CoRu5Ta2 (I4/mmm) by RPA@r2SCAN → enthalpy of formation -0.2 eV atom⁻¹
KMg3ZnPAs2 (Pmm2) by DFT (r2SCAN) → mean atomic volume 24 Å^3/atom
MgBe4S2Se3 (R3m) by DFT-PBEsol → calculated energy band gap 2.5 eV
Mg4SSeTe2 (P3m1) by hybrid DFT (HSE06) → enthalpy of formation -1.2 eV atom⁻¹
In2PS6Sb (Pmn21) by DFT-PBEsol → calculated Eg (direct) 1.088 eV
AuInPd3Sn (P3m1) by DFT-PBEsol → average DOS within approximately ±0.2 eV of the Fermi level 0.406 states/eV per atom, direction-averaged Drude plasma frequency 6.718 eV, in-plane Drude plasma frequency 7.052 eV, intraband plasma frequency ωp (E ∥ c) 5.993 eV, direction-averaged ρλ 9.413 10⁻¹⁶ Ω m², basal-plane resistivity scaling figure of merit (ρ0λ) 8.824 10⁻¹⁶ Ω m²
PtCd (P4/nmm) by PET-MAD-S 1.6 (machine-learned potential) → enthalpy of formation -0.2 eV atom⁻¹
ordered Sn0.25Ge0.75S (Pm), biaxially strained by +2.4% in the (001) plane by DFT (LDA) → calculated Eg (direct) 1.288 eV; vs lab value: Sn0.25Ge0.75S (Pnma): smallest direct gap = 1.43 eV (nanostructure, diffuse reflectance)
AgF6Mn (R-3), same cell size and shape as ReAgF6 by DFT-PBEsol (remark: without LO-TO splitting) → top zone-centre optical mode 565 cm^-1
t-zirconia by DFT (r2SCAN) → B0 193 GPa; vs lab value: ZrO2 (P21/c): bulk modulus = 159 GPa (powder, 298 K, synchrotron X-ray diffraction under hydrostatic pressure)
CuNb4Sn (I422) by hybrid DFT (HSE06) → calculated energy band gap 0.0 eV
GaHf2Mn3 (R-3m) by hybrid DFT (HSE06) (remark: without LO-TO splitting) → top zone-centre optical mode 336 cm^-1
HgNa2O2 (I4/mmm), uniaxial strain ε = -1.5% along [100] by PET-OMAD-S+D3(BJ) (machine-learned potential) → lattice thermal conductivity at 300 K, averaged over x, y and z 7.527 W m⁻¹ K⁻¹, in-plane (⊥ c) lattice thermal conductivity at 300 K 7.005 W m⁻¹ K⁻¹, phonon thermal conductivity along the c-axis at 300 K 8.570 W m⁻¹ K⁻¹, Tr(κL)/3 at 300 K with zero isotopic mass variance 7.578 W m⁻¹ K⁻¹
AlCdLaY (F-43m) by hybrid DFT (HSE06) → calculated energy band gap 0.0 eV
AsClF4Fr2O (I4mm) by DFT-PBEsol → B0 12 GPa
SiC (silicon carbide) (Imm2), external pressure of 10 GPa by PET-MAD-S 1.6 (machine-learned potential) → mean atomic volume 10 Å^3/atom; vs lab value: SiC (R3m) at ambient pressure: volume = 10.33 Å³/atom (diffraction)
Y3InN (Pm-3m), +2.25% biaxial strain in the (001) plane by DFT (r2SCAN) (remark: without LO-TO splitting) → top zone-centre optical mode 422 cm^-1
Pd2Pt3 (P-3m1), same cell size and shape as Pt3Au2 by hybrid DFT (HSE06) → calculated energy band gap 0.0 eV
Co4FePd (P2/m) by DFT (r2SCAN) → mean atomic volume 12 Å^3/atom
Au4HfMg2ScSr2 (C222) by hybrid DFT (HSE06) → average DOS within approximately ±0.2 eV of the Fermi level 0.730 states/eV per atom, G_VRH 17.77 GPa, polycrystalline Young's modulus (Hill) 48.55 GPa, polycrystalline Poisson's ratio ν (Hill average) 0.366, longitudinal wave velocity of the polycrystalline aggregate 3.179 km/s, polycrystalline shear wave velocity 1.461 km/s
CaLi (Pm-3m) by hybrid DFT (HSE06) (remark: without LO-TO splitting) → top zone-centre optical mode 255 cm^-1
Al6Ca2Zn (C2/m) by DFT-PBEsol → lowest Γ-point phonon frequency excluding acoustic modes (imaginary reported as negative) 91.38 cm^-1, λ 0.369, electron mean free path (EMFP) at 300 K 9.244 nm
GaAl2BAs4 (Pmm2) by PET-OMat-S (machine-learned potential) → lowest Γ-point phonon frequency excluding acoustic modes (imaginary reported as negative) 70.10 cm^-1, lattice thermal conductivity at 300 K, averaged over x, y and z 27.13 W m⁻¹ K⁻¹, Tr(κL)/3 at 300 K with zero isotopic mass variance 27.46 W m⁻¹ K⁻¹
HgILiSe (R3m) by PET-OMat-S (machine-learned potential) → mean atomic volume 32 Å^3/atom